First-principles data

RbNa2CoO3 [Pmmn] / PBE+U / atomic volume: 17.3 Å^3/atom
ZrWC$_2$ [No. 25] / r2SCAN / atomic volume: 11.9 Å^3/atom
TaPtSe$_4$ [No. 10], at the lattice parameters of TaPtS$_4$ / PBE+D3(BJ) / density of states within about 0.2 eV of the Fermi energy: 0.619 states/eV per atom
BaTaIr$_6$Si$_4$ [No. 191] / PET-OMat-S (machine-learned potential) / atomic volume: 16.6 Å^3/atom
HfZrO4 [I41/a] / optB88-vdW (remark: doubtful) / harmonic average of the effective mass of holes over crystal directions: 1.601 m_0
gamma-CuBr, +3% (001) biaxial strain, out-of-plane dimension fixed / PBEsol / strain energy: 12.34 meV atom⁻¹ / direction-averaged in-plane stress σ$_{ip}$ (positive for tension): 2.956 GPa
InLiO [No. 12] / r2SCAN / atomic volume: 16.3 Å^3/atom
ordered In$_{0.75}$Ga$_{0.25}$As [No. 215] / LDA / heat of formation: -0.23 eV atom⁻¹
In2NAs [R3m], +3% biaxial strain in the (11-20) plane / PBE / atomic volume: 23.0 Å^3/atom
AlN [No. 194], [11$\bar{2}$0] axis strained by +1.5%, remaining dimensions unchanged / PBEsol+D3 (remark: without LO-TO splitting) / highest-frequency Γ mode without LO–TO splitting: 792 cm^-1; vs measured: AlN (F-43m): highest zone-centre phonon = 646 cm⁻¹ (film, infrared spectroscopic ellipsometry)
In$_2$ZrN$_2$S$_2$ [No. 187] / LDA / calculated electronic band gap: 0.00 eV
KMgAs [P4/nmm], on the lattice of KMgSb / PBEsol+D3(BJ) (remark: without LO-TO splitting) / highest-frequency Γ mode without LO–TO splitting: 286 cm^-1
PtCu$_5$ [No. 12], [001] axis strained uniaxially by -0.5% / WC / atomic volume: 12.1 Å^3/atom
Mg2CdHg3O6 [P3m1] / optB88-vdW (remark: doubtful: it includes the strain energy of another functional's geometry) / heat of formation: -1.52 eV atom⁻¹
SrPbZrNbO$_6$ [No. 82] / PBEsol / density: 7.106 g cm⁻³ / mean nearest-neighbour distance: 2.147 Å / a-axis length: 5.713 Å / lattice parameter c: 8.234 Å / ⟨d$_{NN}$⟩ (Nb site, 6-fold coordination): 2.015 Å
Ge$_2$BiSbTe$_5$ [No. 160] / optB88-vdW (remark: doubtful: the gap is so narrow that the bands may be inverted) / CBM effective mass: 0.18 m_0
MgLaYO4 [I4mm] / r2SCAN / calculated min. direct gap: 3.325 eV
Sr$_2$ZrTiO$_6$ [No. 225], +2% (111) biaxial strain, out-of-plane dimension fixed / r2SCAN / CBM effective mass: 0.66 m_0
ordered Ta$_{0.5}$Nb$_{0.5}$N [No. 187] / PET-OMat-S (machine-learned potential) / heat of formation: -1.17 eV atom⁻¹
YAlGa$_2$N$_4$ [No. 82], [001] axis strained uniaxially by -0.8% / r2SCAN / a-axis length: 4.707 Å / lattice parameter c: 9.098 Å / density: 5.129 g cm⁻³ / mean nearest-neighbour distance: 1.969 Å / shortest N–neighbor distance in the first coordination shell: 1.915 Å / first-shell N bond distance (max.): 2.218 Å
GeZr2O6 [C222] / PBEsol / calculated min. direct gap: 4.708 eV
In2GaAsSb2 [Pmn21], +2.4% uniaxial strain along [100] / PBEsol / first-shell As bond distance (max.): 2.694 Å / average lateral strain: -0.660 %
Pb$_3$HfZr$_2$O$_9$ [No. 65] / r2SCAN (remark: doubtful) / harmonic average of the effective mass of holes over crystal directions: 0.552 m_0
TiSnS$_4$ [No. 156] / LDA+SOC / CBM effective mass: 0.83 m_0